Calculated properties

1. ZnSnN2 (zinc tin nitride) [P-6m2, no. 187], (11-20) surface plane, 5.4 Å thick film: PBE+D3 workfunction 4.6 eV; vs measured: ZnSnN2 (Pna21): work function 4.04 eV (film, (001) face, UPS)